Relaxed structures from a DFT study of Se on O's site in PbZrO3 (Pbam)

They can include metastable forms and reference structures, such as a clean host or a free molecule. Learned potentials proposed many of the starting structures, and made any amorphous part.

A periodic cell (O47Pb16SeZr16, charge +2), relaxed in r2SCAN with forces of up to 0.41 eV/Å left:
80
Lattice="-5.9157 0 8.2202 5.9157 0 8.2202 0 11.8259 0" pbc="T T T"
O 0.18 2.798 1.71
O -0.074 8.99 1.688
Zr -1.408 7.417 2.031
Zr 1.426 4.544 2.13
O -0.075 5.852 2.262
Zr 1.513 10.287 2.349
O -0.04 11.781 2.631
Pb -1.757 4.408 3.921
O -1.318 1.944 4.129
O 1.611 4.109 4.109
O -1.69 7.673 4.1
Pb 1.2 1.44 4.151
O 1.429 9.775 4.235
Pb -1.377 10.439 4.164
Pb 1.782 7.289 4.265
O -2.888 11.734 5.582
O 0.004 11.792 5.762
O 2.925 5.938 5.897
O 2.964 11.79 5.921
O -2.93 5.832 5.957
O 0.033 5.928 6.033
Zr -1.545 1.399 6.138
Zr 4.379 1.42 6.171
Zr 1.387 4.405 6.181
Zr -1.413 7.37 6.152
Zr 1.522 10.338 6.228
O 3.178 3.122 6.273
O 0.093 2.829 6.421
O -3.111 8.796 6.485
O 2.855 8.765 6.501
O -0.129 8.94 6.46
O -2.972 2.849 6.63
O -1.192 1.033 8.22
O 4.502 1.162 8.22
Pb 1.148 1.523 8.217
Pb -4.515 2.203 8.219
Pb -1.76 4.448 8.218
Pb 4.156 4.383 8.218
O -4.3 4.588 8.218
O 1.747 4.644 8.22
O -1.735 7.049 8.219
O 4.218 6.993 8.22
Pb 1.755 7.361 8.219
Pb -4.145 7.507 8.225
Pb -1.297 10.174 8.219
Pb 4.622 10.286 8.22
O 1.216 10.759 8.219
Se -4.352 11.515 8.223
O -2.973 2.848 9.81
O 2.856 8.766 9.933
O 0.093 2.829 10.017
O -3.112 8.796 9.958
O -0.132 8.94 9.981
O 3.178 3.122 10.166
Zr 1.523 10.337 10.209
Zr -1.543 1.401 10.3
Zr 4.379 1.422 10.267
Zr 1.388 4.401 10.257
Zr -1.414 7.367 10.286
O 0.036 5.928 10.408
O -2.93 5.831 10.476
O 2.925 5.938 10.545
O 2.971 11.783 10.519
O 0.006 11.791 10.678
O -2.886 11.735 10.859
Pb 1.783 7.284 12.173
O 1.427 9.776 12.202
Pb 1.201 1.439 12.292
O -1.315 1.947 12.311
O 1.613 4.107 12.329
O -1.689 7.668 12.34
Pb -1.371 10.435 12.271
Pb -1.755 4.407 12.52
O -0.042 11.778 13.809
Zr 1.513 10.282 14.09
O -0.078 5.847 14.175
Zr 1.427 4.543 14.309
Zr -1.408 7.416 14.41
O 0.183 2.794 14.726
O -0.071 8.986 14.751

A periodic cell (O47Pb16SeZr16, charge +4), relaxed in r2SCAN with forces of up to 0.12 eV/Å left:
80
Lattice="-5.9157 0 8.2202 5.9157 0 8.2202 0 11.8259 0" pbc="T T T"
O -0.041 8.877 1.546
O 0.221 2.746 2.013
Zr -1.412 7.347 2.047
Zr 1.46 4.499 2.106
Zr 1.37 10.242 2.25
O -0.076 5.833 2.276
O -0.162 11.662 2.296
Pb -1.717 4.254 3.946
Pb 1.209 1.552 4.124
O -1.5 1.757 4.113
O 1.74 4.11 4.091
O -1.656 7.78 4.087
Pb 1.737 7.247 4.195
O 1.287 9.9 4.165
Pb -1.309 10.294 4.352
O -0.102 11.776 5.81
O 0.04 5.918 5.931
O 2.894 6.002 5.865
O 2.805 0.09 6.002
O -3.037 5.99 5.961
Zr 4.345 1.39 6.134
O 0.21 2.8 6.069
Zr -1.428 7.273 6.123
Zr -1.443 1.51 6.17
Zr 1.436 4.426 6.153
Zr 1.488 10.372 6.226
O -3.107 11.819 6.229
O 3.216 3.162 6.264
O -0.196 8.993 6.324
O -2.782 3.066 6.454
O -3.103 8.857 6.499
O 2.894 8.877 6.56
O 4.678 1.451 8.208
O -0.934 1.675 8.222
Pb -4.93 2.075 8.216
Pb -1.685 4.162 8.224
Pb 4.169 4.348 8.216
O -4.445 4.368 8.219
O 1.698 4.578 8.215
O 4.163 6.974 8.218
O -1.569 7.321 8.218
Pb 1.796 7.36 8.242
Pb -4.156 7.491 8.239
Pb -1.269 9.759 8.242
Pb 4.399 10.125 8.238
O 1.148 10.731 8.215
Se -3.259 11.789 8.2
Pb 1.365 1.493 8.282
O -3.087 8.868 9.935
O 2.929 8.906 9.858
O -2.758 3.082 10.005
O -0.113 8.919 10.052
O 3.247 3.192 10.152
Zr 1.48 10.361 10.226
O 2.736 0.156 10.299
Zr 4.349 1.371 10.297
Zr -1.484 1.468 10.257
O 0.29 2.714 10.316
Zr 1.433 4.422 10.28
Zr -1.423 7.279 10.338
O -3.105 11.824 10.348
O -0.019 5.848 10.506
O -3.05 6.006 10.453
O 2.855 6.035 10.547
O -0.143 11.717 10.622
Pb -1.368 10.392 12.176
Pb 1.192 1.568 12.306
O -1.432 1.774 12.306
O 1.733 4.092 12.337
Pb 1.742 7.251 12.272
O -1.647 7.79 12.35
O 1.359 9.912 12.274
Pb -1.723 4.278 12.476
O -0.155 11.662 14.088
O -0.052 5.854 14.152
Zr 1.358 10.219 14.193
Zr 1.461 4.496 14.331
O 0.215 2.753 14.425
Zr -1.416 7.347 14.388
O -0.057 8.887 14.879

A periodic cell (O47Pb16SeZr16, charge -2), relaxed in r2SCAN with forces of up to 0.17 eV/Å left:
80
Lattice="-5.9157 0 8.2202 5.9157 0 8.2202 0 11.8259 0" pbc="T T T"
O -0.195 9.028 1.847
O 0.065 3.012 1.862
Zr -1.409 7.371 2.045
Zr 1.445 4.493 2.059
O 0.107 6.01 2.248
O 0.214 0.265 2.349
Zr 1.303 10.369 2.465
Pb -1.763 4.428 4.019
Pb 1.814 7.362 4.043
Pb -1.765 10.349 4.007
O -1.223 1.879 4.123
O 1.618 4.096 4.133
O -1.562 7.614 4.102
Pb 1.205 1.57 4.153
O 1.729 9.911 4.335
O -2.836 11.786 5.748
O 3.014 5.854 5.848
O -2.824 5.769 5.899
O 0.237 0.2 6.063
Zr -1.52 1.43 6.14
O 0.05 5.948 6.127
O -3.218 8.603 6.095
Zr 4.428 1.478 6.172
Zr 1.424 4.45 6.189
Zr -1.411 7.37 6.155
O 3.126 11.713 6.175
Zr 1.51 10.367 6.304
O -2.825 2.99 6.449
O 3.078 2.999 6.38
O 0.077 2.945 6.477
O -0.13 8.98 6.495
O 2.85 8.764 6.632
Pb -1.773 4.339 8.12
Pb 4.65 10.319 8.07
O 4.775 1.235 8.213
Pb 1.16 1.456 8.168
O -4.195 4.7 8.221
O 1.783 4.704 8.239
O 4.243 6.963 8.234
O -1.856 7.214 8.216
Pb -4.232 7.738 8.21
Se -4.278 10.76 8.153
O -1.265 1.148 8.251
Pb -4.647 1.797 8.287
Pb 4.139 4.384 8.291
Pb 1.704 7.452 8.259
Pb -1.184 10.255 8.258
O 1.264 10.716 8.332
O -0.154 8.9 9.823
O -2.855 3.007 10.043
O 2.76 8.656 10.036
O 0.123 2.846 10.107
O 3.105 3.046 10.105
Zr -1.578 1.412 10.308
Zr 4.413 1.47 10.269
Zr 1.385 4.43 10.266
Zr -1.459 7.397 10.271
O -3.236 8.658 10.279
O 0.018 5.944 10.414
Zr 1.515 10.294 10.393
O 3.076 11.776 10.364
O 3.057 5.809 10.535
O 0.04 0.007 10.651
O -2.889 5.841 10.669
O -2.921 11.769 10.721
O 0.725 9.537 12.153
Pb 1.112 1.574 12.27
O -1.331 1.874 12.338
O 1.666 4.167 12.324
Pb 1.776 7.263 12.342
Pb -1.78 4.459 12.372
O -1.664 7.704 12.359
Pb -1.511 10.386 12.352
Zr 1.541 10.292 13.843
O 0.064 11.823 13.832
O 0.069 5.971 14.173
Zr 1.438 4.486 14.384
Zr -1.427 7.387 14.41
O 0.175 2.86 14.526
O -0.183 8.984 14.637

A periodic cell (O47Pb16SeZr16, charge -4), relaxed in r2SCAN:
80
Lattice="-5.9157 0 8.2202 5.9157 0 8.2202 0 11.8259 0" pbc="T T T"
O 0.079 2.964 2.059
Zr 1.42 4.547 2.071
O 0.022 6.015 2.112
Zr 1.506 10.378 2.183
O -0.186 9.069 2.346
O 0.056 0.095 2.492
Pb -1.765 4.369 3.946
Pb 1.192 1.525 4.089
O -1.39 1.887 4.145
O 1.697 4.155 4.085
O -1.772 7.649 4.082
O 1.689 9.943 4.179
Pb -1.353 10.198 4.193
Pb 1.715 7.507 4.326
O -2.972 0.028 5.429
O 3.021 5.841 5.866
O 0.003 11.808 5.918
O 2.954 0.01 6.021
O -2.801 5.737 5.991
O 0.11 6.015 5.969
Zr -1.621 1.357 6.129
Zr 4.379 1.424 6.15
Zr 1.409 4.459 6.119
Zr -1.494 7.295 6.131
O -0.181 8.984 6.059
Zr 1.543 10.396 6.178
O 0.12 2.897 6.287
O 3.104 3.079 6.251
Zr 4.462 7.432 6.279
O 2.642 8.576 6.345
O -3.117 8.766 6.393
O -2.93 2.921 6.469
O 4.552 1.476 8.222
O -1.097 1.569 8.217
Pb 1.14 1.726 8.22
Pb -4.853 2.024 8.207
Pb -1.791 4.09 8.207
Pb 4.104 4.335 8.218
O -4.324 4.516 8.218
O 1.676 4.544 8.22
O 3.899 6.741 8.221
O -1.307 7.369 8.219
Pb 1.648 7.399 8.227
Pb -4.358 7.649 8.22
Pb -1.109 9.825 8.223
Pb 5.192 9.833 8.225
O 1.317 10.348 8.219
Se -3.366 11.517 8.232
O -2.916 2.935 9.973
O -3.101 8.778 10.039
O 2.652 8.588 10.109
O 0.133 2.881 10.159
O 3.116 3.088 10.187
Zr 4.466 7.425 10.167
Zr -1.625 1.356 10.304
Zr 4.381 1.425 10.292
Zr 1.407 4.459 10.319
Zr -1.498 7.294 10.308
Zr 1.541 10.401 10.262
O 2.943 0.02 10.425
O -0.172 8.976 10.371
O -2.822 5.756 10.459
O 0.095 6.001 10.478
O -0.006 11.807 10.501
O 3.003 5.85 10.57
O -2.998 0.057 11.028
Pb 1.715 7.516 12.111
Pb -1.349 10.184 12.245
Pb 1.182 1.531 12.341
O -1.372 1.875 12.296
O 1.649 9.96 12.266
O 1.7 4.152 12.355
O -1.769 7.663 12.36
Pb -1.763 4.364 12.491
O 0.077 0.119 13.983
O -0.211 9.094 14.104
O 0.039 6.042 14.328
Zr 1.504 10.383 14.268
O 0.055 2.997 14.381
Zr 1.415 4.558 14.367

A periodic cell (O47Pb16SeZr16, charge -3, atomic moments summing to 0.6 μB), relaxed in r2SCAN with forces of up to 0.17 eV/Å left:
80
Lattice="-5.9157 0 8.2202 5.9157 0 8.2202 0 11.8259 0" pbc="T T T"
O -0.033 3.108 1.789
O -0.201 9.062 1.927
Zr 1.453 4.493 2.043
Zr -1.391 7.389 2.045
O 0.196 6.089 2.23
O 0.317 0.351 2.317
Zr 1.334 10.406 2.45
Pb 1.8 7.379 4.009
Pb -1.738 10.392 4.002
O -1.249 1.851 4.112
O 1.619 4.098 4.132
Pb -1.75 4.487 4.076
O -1.534 7.525 4.112
Pb 1.267 1.591 4.217
O 1.74 9.952 4.332
O -2.731 11.72 5.843
O 3.075 5.796 5.862
O -2.73 5.69 5.994
O 0.287 0.242 6.085
O -3.234 8.553 6.086
Zr -1.506 1.449 6.16
Zr 1.442 4.465 6.213
O 0.094 5.997 6.158
Zr -1.412 7.399 6.16
O 3.171 11.653 6.212
Zr 1.496 10.359 6.329
O -2.895 2.943 6.447
O 2.972 2.921 6.46
O 0.033 2.993 6.455
O -0.168 9.023 6.496
O 2.795 8.717 6.599
Pb -1.788 4.425 8.03
Pb 4.571 10.384 8.089
Se -4.35 10.715 8.113
O -1.278 1.151 8.249
O 4.788 1.165 8.205
Pb 1.172 1.463 8.18
O -4.206 4.747 8.21
O 4.288 7.02 8.229
O -1.86 7.201 8.232
Pb -4.239 7.718 8.202
Pb -4.631 1.773 8.3
O 1.729 4.741 8.26
Pb 1.675 7.444 8.286
Pb -1.241 10.338 8.296
O 1.286 10.712 8.347
Pb 4.129 4.408 8.364
O -0.189 8.944 9.827
O -2.985 2.925 10.011
O 3.004 2.933 10.041
O 0.003 2.934 10.094
O 2.741 8.611 10.069
Zr -1.579 1.446 10.332
Zr 4.448 1.481 10.254
Zr 1.378 4.384 10.291
Zr -1.439 7.4 10.273
O -3.257 8.632 10.273
O 3.22 11.681 10.268
O 0.093 6.01 10.441
Zr 1.528 10.3 10.43
O 3.173 5.713 10.452
O 0.061 0.062 10.605
O -2.839 11.672 10.631
O -2.836 5.796 10.658
O 0.732 9.433 12.139
Pb 1.345 1.226 12.238
O 1.729 4.282 12.331
Pb 1.744 7.246 12.33
O -1.688 7.714 12.349
O -1.631 1.871 12.35
Pb -1.769 4.442 12.371
Pb -1.538 10.338 12.401
O 0.076 0.069 13.812
Zr 1.549 10.292 13.788
O 0.143 6.054 14.145
Zr -1.486 1.501 14.373
Zr 1.408 4.463 14.373
Zr -1.423 7.405 14.416
O 0.035 2.981 14.581
O -0.257 9.051 14.554

A periodic cell (O47Pb16SeZr16, charge -1, atomic moments summing to 0.6 μB), relaxed in r2SCAN with forces of up to 0.13 eV/Å left:
80
Lattice="-5.9157 0 8.2202 5.9157 0 8.2202 0 11.8259 0" pbc="T T T"
O 0.123 2.913 1.912
O -0.196 9.036 1.92
Zr -1.405 7.366 2.045
Zr 1.444 4.484 2.073
O 0.086 5.981 2.254
O 0.063 0.083 2.526
Zr 1.406 10.338 2.45
Pb -1.773 4.419 4.036
Pb 1.167 1.542 4.138
O -1.282 1.892 4.129
O 1.646 4.113 4.136
Pb 1.811 7.327 4.064
O -1.58 7.639 4.109
Pb -1.57 10.255 4.08
O 1.698 9.841 4.329
O -2.873 11.792 5.691
O -2.85 5.796 5.871
O 3.021 5.869 5.858
O 0.168 0.14 5.975
Zr -1.539 1.438 6.137
O 0.057 5.941 6.101
O -3.19 8.641 6.133
O 3.104 11.722 6.143
Zr 4.422 1.473 6.171
Zr 1.432 4.443 6.183
Zr -1.403 7.349 6.161
Zr 1.526 10.37 6.275
O -2.836 3.006 6.449
O 3.091 3.013 6.405
O 0.091 2.917 6.464
O -0.148 8.984 6.465
O 2.847 8.764 6.63
Pb 4.661 10.309 8.117
O -1.281 1.134 8.237
O 4.76 1.195 8.232
Pb 1.139 1.507 8.173
Pb -4.631 1.859 8.237
Pb -1.784 4.339 8.164
O -4.211 4.713 8.225
O 1.793 4.718 8.234
O 4.247 6.988 8.236
O -1.85 7.196 8.213
Pb -4.202 7.692 8.206
Pb -1.217 10.231 8.223
Se -4.34 10.828 8.173
Pb 4.14 4.374 8.261
Pb 1.734 7.435 8.255
O 1.211 10.72 8.294
O -0.174 8.931 9.843
O -2.834 3.03 10.013
O 2.773 8.693 10.04
O 0.124 2.848 10.067
O 3.113 3.045 10.091
O -3.22 8.652 10.235
Zr -1.582 1.423 10.304
Zr 4.402 1.453 10.28
Zr 1.396 4.433 10.263
Zr -1.444 7.39 10.275
Zr 1.511 10.33 10.287
O 0.029 5.945 10.41
O 3.017 11.77 10.46
O 0.016 0.019 10.637
O -2.887 5.838 10.65
O 3.033 5.839 10.558
O -2.953 11.797 10.738
O 0.89 9.652 12.133
Pb 1.115 1.569 12.26
O -1.347 1.891 12.333
O 1.653 4.157 12.322
Pb 1.776 7.266 12.323
O -1.638 7.718 12.35
Pb -1.768 4.455 12.376
Pb -1.419 10.392 12.351
O 0.052 0.012 13.825
Zr 1.562 10.309 13.902
O 0.073 5.993 14.18
Zr 1.429 4.502 14.379
Zr -1.421 7.407 14.406
O 0.149 2.882 14.541
O -0.18 9.027 14.605

A periodic cell (O47Pb16SeZr16, charge +1, atomic moments summing to 0.8 μB), relaxed in r2SCAN with forces of up to 0.17 eV/Å left:
80
Lattice="-5.9157 0 8.2202 5.9157 0 8.2202 0 11.8259 0" pbc="T T T"
O -0.081 8.994 1.702
O 0.151 2.867 1.904
Zr -1.4 7.414 2.041
Zr 1.446 4.527 2.111
O -0.01 5.914 2.269
Zr 1.512 10.274 2.381
O -0.036 11.788 2.607
Pb -1.747 4.402 3.922
Pb 1.156 1.486 4.141
O -1.348 1.914 4.128
O 1.643 4.139 4.127
O -1.645 7.694 4.092
Pb 1.806 7.252 4.212
Pb -1.308 10.422 4.209
O 1.358 9.784 4.271
O -2.91 11.746 5.582
O -0.011 11.805 5.773
O -2.915 5.86 5.872
O 2.964 5.922 5.891
O 0.06 5.943 6.024
O 2.953 11.815 5.985
Zr -1.579 1.419 6.14
Zr 4.381 1.437 6.155
Zr 1.39 4.408 6.18
Zr -1.405 7.357 6.151
Zr 1.539 10.343 6.242
O 3.152 3.105 6.301
O 0.098 2.831 6.414
O -3.121 8.761 6.376
O -2.912 2.944 6.546
O 2.856 8.776 6.522
O -0.151 8.961 6.461
O -1.237 1.079 8.22
O 4.659 1.267 8.22
Pb 1.127 1.517 8.214
Pb -4.696 2.109 8.22
Pb -1.788 4.362 8.216
Pb 4.146 4.375 8.216
O -4.254 4.702 8.219
O 1.769 4.66 8.219
O 4.224 6.991 8.22
O -1.765 7.092 8.219
Pb 1.785 7.366 8.226
Pb -4.146 7.515 8.223
Pb -1.255 10.163 8.222
Pb 4.692 10.29 8.223
O 1.166 10.768 8.219
Se -4.302 11.284 8.218
O -2.907 2.95 9.896
O 2.867 8.788 9.908
O 0.108 2.821 10.028
O -0.139 8.948 9.968
O 3.16 3.114 10.138
O -3.115 8.767 10.063
Zr 1.539 10.343 10.197
Zr -1.578 1.42 10.297
Zr 4.38 1.436 10.283
Zr 1.391 4.406 10.257
Zr -1.404 7.356 10.29
O 0.05 5.931 10.416
O 2.953 5.933 10.546
O 2.946 11.822 10.453
O -2.921 5.867 10.566
O -0.018 11.798 10.667
O -2.916 11.754 10.861
Pb 1.804 7.248 12.238
O 1.358 9.781 12.166
Pb -1.314 10.427 12.236
Pb 1.154 1.484 12.291
O -1.345 1.913 12.311
O 1.644 4.136 12.31
O -1.64 7.692 12.348
Pb -1.748 4.405 12.51
O -0.036 11.786 13.831
Zr 1.51 10.271 14.056
O -0.005 5.917 14.169
Zr 1.446 4.524 14.326
Zr -1.399 7.413 14.4
O 0.148 2.868 14.539
O -0.084 8.994 14.739

A periodic cell (O47Pb16SeZr16, charge +3, atomic moments summing to 0.8 μB), relaxed in r2SCAN:
80
Lattice="-5.9157 0 8.2202 5.9157 0 8.2202 0 11.8259 0" pbc="T T T"
O -0.042 8.879 1.545
Zr -1.41 7.349 2.046
O 0.155 2.816 2.088
Zr 1.445 4.496 2.102
Zr 1.374 10.236 2.233
O -0.061 5.862 2.295
O -0.142 11.685 2.268
Pb -1.71 4.229 3.943
Pb 1.197 1.567 4.12
O -1.543 1.726 4.129
O 1.758 4.117 4.099
O -1.667 7.78 4.075
Pb 1.743 7.245 4.191
O 1.318 9.932 4.152
Pb -1.309 10.28 4.384
O -0.108 11.763 5.848
O 0.023 5.897 5.921
O -3.032 5.989 5.909
O 2.89 6.008 5.885
O 2.805 0.093 5.987
O 0.19 2.798 6.049
Zr 4.35 1.391 6.135
Zr 1.422 4.419 6.149
Zr -1.43 7.269 6.115
Zr -1.469 1.492 6.184
Zr 1.506 10.368 6.21
O -3.088 11.796 6.221
O 3.19 3.153 6.269
O -0.154 8.955 6.252
O -2.81 3.057 6.453
O -3.084 8.844 6.463
O 2.918 8.889 6.566
O 4.597 1.462 8.208
O -0.945 1.68 8.217
Pb -4.919 2.073 8.213
Pb -1.733 4.187 8.219
Pb 4.148 4.31 8.213
O -4.361 4.528 8.217
O 1.694 4.58 8.215
O 4.171 6.97 8.217
O -1.573 7.271 8.219
Pb 1.821 7.346 8.243
Pb -4.139 7.477 8.239
Pb -1.188 9.757 8.24
Pb 4.404 10.14 8.233
O 1.195 10.703 8.214
Se -3.24 11.701 8.227
Pb 1.359 1.473 8.29
O 2.95 8.916 9.853
O -2.788 3.07 9.996
O -3.07 8.855 9.97
O 3.221 3.185 10.146
O -0.073 8.883 10.135
Zr -1.507 1.459 10.24
Zr 1.498 10.355 10.239
O 2.73 0.164 10.315
Zr 4.353 1.374 10.295
O 0.274 2.713 10.323
Zr 1.421 4.42 10.283
Zr -1.426 7.278 10.345
O -3.093 11.801 10.382
O -0.038 5.828 10.516
O -3.052 6.008 10.506
O 2.84 6.048 10.522
O -0.151 11.705 10.571
Pb -1.363 10.382 12.137
Pb 1.182 1.586 12.311
O -1.464 1.746 12.287
O 1.751 4.1 12.327
Pb 1.744 7.254 12.274
O 1.388 9.957 12.289
O -1.659 7.793 12.361
Pb -1.718 4.261 12.487
O -0.032 5.89 14.128
O -0.134 11.688 14.121
Zr 1.37 10.227 14.213
Zr 1.446 4.497 14.333
O 0.145 2.831 14.353
Zr -1.411 7.354 14.388
O -0.052 8.894 14.885

A periodic cell (O47Pb16SeZr16), relaxed in r2SCAN with forces of up to 0.16 eV/Å left:
80
Lattice="-5.9157 0 8.2202 5.9157 0 8.2202 0 11.8259 0" pbc="T T T"
O -0.371 3.37 1.919
O -0.217 9.097 1.878
Zr -1.38 7.373 2.042
Zr 1.356 4.386 2.069
O 0.253 6.163 2.201
Se 0.432 0.465 2.444
O -1.85 1.929 4.097
O 1.633 4.152 4.114
Pb -1.691 4.477 4.127
Pb 1.747 7.265 4.051
O -1.601 7.708 4.081
O 1.429 9.881 4.093
Pb -1.082 10.268 4.104
Pb 1.551 1.614 4.689
O 0.023 0.047 5.79
O -2.937 5.9 5.829
O 3.019 5.877 5.809
O 0.058 5.986 5.915
Zr -1.556 1.466 6.094
Zr -4.363 10.294 6.144
Zr 1.553 10.297 6.15
O -2.951 11.795 6.095
O 2.977 11.784 6.088
Zr 4.399 1.468 6.239
Zr 1.403 4.505 6.229
Zr -1.406 7.383 6.165
O 0.078 2.906 6.293
O -3.129 8.691 6.286
O -0.19 9.034 6.264
O 3.071 3.073 6.398
O 2.814 8.736 6.441
O -2.878 3.025 6.527
Pb -4.61 1.372 7.98
Pb -4.194 7.261 8.11
O -1.288 1.147 8.205
O 4.657 1.292 8.246
Pb 4.176 4.411 8.229
O -4.217 4.788 8.234
O 1.657 4.93 8.215
O -1.695 7.082 8.205
O 4.172 7.095 8.224
Pb 1.758 7.465 8.237
Pb 4.756 10.347 8.233
Pb -1.239 10.358 8.196
O -4.599 10.53 8.233
O 1.163 10.567 8.201
Pb -1.817 4.239 8.312
Pb 1.115 1.452 8.386
O 2.764 3.006 9.739
O -3.025 2.868 9.975
O -0.062 2.986 10.025
O -3.208 8.408 10.077
O 2.747 8.69 10.091
O -0.298 9.123 10.152
Zr -4.195 10.096 10.236
Zr -1.593 1.39 10.294
Zr 4.121 1.664 10.271
Zr 1.366 4.464 10.288
Zr -1.389 7.32 10.258
Zr 1.547 10.362 10.255
O -2.565 11.383 10.333
O 3.024 11.766 10.289
O 0.198 0.209 10.454
O 0.185 6.09 10.497
O -2.772 5.729 10.62
O 3.112 5.787 10.588
O -1.414 1.67 12.331
O 1.664 4.069 12.307
Pb 1.849 7.378 12.306
O -1.593 7.77 12.326
O 1.307 10.103 12.31
Pb -1.178 10.208 12.253
Pb 1.143 1.457 12.395
Pb -1.817 4.439 12.4
O 0.066 5.976 14.247
O 0.104 0.094 14.258
Zr 1.436 4.436 14.355
Zr -1.413 7.394 14.372
O 0.106 2.894 14.514
O -0.173 9.022 14.605

A periodic cell (O47Pb16SeZr16, charge +2), relaxed in r2SCAN with forces of up to 0.13 eV/Å left:
80
Lattice="-5.9157 0 8.2202 5.9157 0 8.2202 0 11.8259 0" pbc="T T T"
O 0.181 2.781 1.878
O -0.328 9.14 1.923
Se 1.361 1.201 2.117
Zr 1.482 4.483 2.079
Zr -1.436 7.361 2.052
O 0.045 5.94 2.187
O -1.303 1.589 4.06
O 1.653 4.059 4.142
O -1.645 7.77 4.107
O 1.208 10.172 4.077
Pb -1.816 4.461 4.15
Pb 1.778 7.288 4.179
Pb -1.215 10.166 4.222
Pb 1.448 1.577 4.838
O -2.914 5.868 5.767
O 3 5.867 5.828
O 0.043 5.975 5.954
O 0.007 0.018 6.12
Zr -1.556 1.424 6.082
O -2.944 11.731 6.116
O 3.021 11.71 6.117
Zr 4.38 1.446 6.227
Zr 1.413 4.5 6.196
Zr -1.449 7.353 6.181
Zr 1.518 10.309 6.16
O -2.852 3.04 6.309
O -3.2 8.651 6.339
O -0.278 9.047 6.278
O 0.069 2.913 6.427
O 2.712 8.669 6.357
O 3.033 3.006 6.492
Pb -4.527 1.363 7.566
Pb -1.708 4.313 8.142
Pb 4.154 4.418 8.127
Pb -4.222 7.279 8.116
Pb 4.611 10.349 8.145
O -1.367 1.272 8.248
O -4.124 4.76 8.218
O 1.763 4.824 8.237
O -1.789 7.033 8.218
O 4.119 7.091 8.228
Pb 1.728 7.473 8.234
Pb -1.221 10.372 8.182
O 1.192 10.479 8.228
O -4.767 10.591 8.228
O 4.755 1.083 8.257
Pb 1.056 1.464 8.337
O 3.079 3.051 10.005
O -3.198 8.602 10.05
O 0.155 2.813 10.128
O -2.578 3.342 10.111
O 2.697 8.656 10.108
O -0.28 9.049 10.145
Zr 4.282 1.538 10.247
Zr -4.381 10.117 10.224
Zr -1.674 1.471 10.284
Zr 1.4 4.465 10.277
Zr -1.435 7.358 10.271
Zr 1.539 10.34 10.27
O 3.04 11.748 10.336
O -0.015 5.908 10.436
O -2.85 11.532 10.437
O 0.021 0.08 10.489
O -2.991 5.945 10.741
O 3 5.874 10.67
Pb 1.056 1.481 12.173
Pb -1.754 4.393 12.244
Pb -1.202 10.261 12.222
O -1.445 1.737 12.34
O 1.616 4.105 12.315
Pb 1.781 7.387 12.284
O -1.643 7.762 12.334
O 1.299 10.043 12.318
O 0.084 0.099 14.106
O 0.094 6.034 14.324
Zr 1.392 4.454 14.35
Zr -1.434 7.388 14.367
Zr 1.486 10.26 14.367
O -0.005 2.979 14.537
O -0.259 9.056 14.571

A periodic cell (O47Pb16SeZr16, charge +4), relaxed in r2SCAN with forces of up to 0.26 eV/Å left:
80
Lattice="-5.9157 0 8.2202 5.9157 0 8.2202 0 11.8259 0" pbc="T T T"
O -0.34 9.152 1.901
O 0.187 2.737 2.01
Zr -1.439 7.366 2.053
O 0.004 5.894 2.158
Se 1.343 1.273 2.284
O -1.48 1.616 4.055
O 1.677 4.009 4.123
Pb -1.803 4.461 4.095
O -1.641 7.773 4.101
O 1.187 10.104 4.056
Pb 1.789 7.34 4.177
Pb -1.227 10.14 4.184
Pb 1.443 1.659 4.936
O -2.892 5.842 5.795
O 3.012 5.848 5.832
O 2.877 0.05 5.931
O 0.068 6.014 5.921
O 0.088 0.127 5.951
Zr -1.588 1.415 6.079
Zr 1.495 10.302 6.136
Zr 4.422 1.452 6.222
O 0.102 2.869 6.244
Zr 1.414 4.549 6.183
Zr -1.453 7.36 6.181
O -2.977 11.754 6.23
O 2.918 2.889 6.32
O -3.187 8.659 6.349
O 2.729 8.701 6.343
O -0.297 9.107 6.263
O -2.921 2.957 6.434
Pb -4.55 1.311 7.639
Pb -1.722 4.308 8.145
Pb -4.222 7.273 8.119
O -1.272 1.242 8.233
Pb 4.155 4.521 8.159
O -4.105 4.782 8.233
O 1.766 4.796 8.213
O -1.772 7.03 8.217
O 4.108 7.052 8.224
Pb 1.727 7.469 8.229
Pb -1.256 10.343 8.232
Pb 4.617 10.314 8.188
O 1.167 10.547 8.198
O 4.731 1.075 8.268
O -4.801 10.629 8.26
Pb 1.108 1.387 8.374
O 3.101 3.105 9.998
O 0.193 2.788 10.143
O -2.554 3.326 10.085
O -3.178 8.617 10.055
O 2.701 8.656 10.089
O -0.282 9.054 10.141
Zr 4.213 1.541 10.246
Zr -4.366 10.114 10.229
Zr -1.597 1.481 10.279
Zr -4.412 4.509 10.297
Zr 1.399 4.45 10.278
Zr -1.429 7.34 10.265
Zr 1.524 10.321 10.264
O 2.972 11.77 10.306
O 0.001 5.909 10.442
O -2.899 11.605 10.42
O 0.026 0.064 10.489
O -2.989 5.942 10.74
O 2.998 5.876 10.659
Pb 1.113 1.465 12.186
Pb -1.738 4.368 12.246
Pb -1.193 10.24 12.204
O -1.388 1.744 12.339
O 1.629 4.088 12.328
Pb 1.776 7.36 12.276
O -1.624 7.77 12.335
O 1.29 10.057 12.329
O 0.126 0.13 14.182
Zr 1.411 4.443 14.36
O 0.088 6.006 14.351
Zr -1.42 7.383 14.357
Zr 1.48 10.24 14.379
O 0.03 2.934 14.627
O -0.244 9.046 14.602
